Computed values

Compound & Symmetry & Case & experiment & Method & Result \\
\hline
SnGe7Si4 & P1 & - & - & HISS+SOC & computed smallest direct gap 1.229 eV \\
orthorhombic CuCdVO₄ & Cmcm & - & volume 12.72 Å³/atom (diffraction) & LDA & atomic volume 12 Å^3/atom \\
hexagonal Ni₃In₂Sn & P6/mmm & - & - & r²SCAN & enthalpy of formation -0.2 eV atom⁻¹ \\
Al2BAs3 & Imm2 & +1% biaxial strain in the (100) plane & - & GGA-PBEsol & computed energy band gap 0.6 eV \\
IrCoCu2Al4 & Cmm2 & - & - & r²SCAN & density of states N(E) averaged over approximately EF ± 0.2 eV 0.086 states/eV per atom \\
orthorhombic SnGeO₄ & Cmmm & - & - & GW (G0W0@HSE06) & computed smallest direct gap 3.673 eV \\
tetragonal Ti₂TaNbC₄ & P4mm & - & - & r²SCAN & ab-plane electron-phonon resistivity at room temperature 16.86 μΩ·cm; ρph(300 K) along c 36.92 μΩ·cm; λep 0.471; electronic MFP λe (T = 300 K) 6.329 nm \\
tetragonal AuCuHgSiS₄ & I4̄ & - & - & HISS & computed smallest direct gap 1.745 eV; directionally averaged hole effective mass (harmonic mean) 0.464 m_0 \\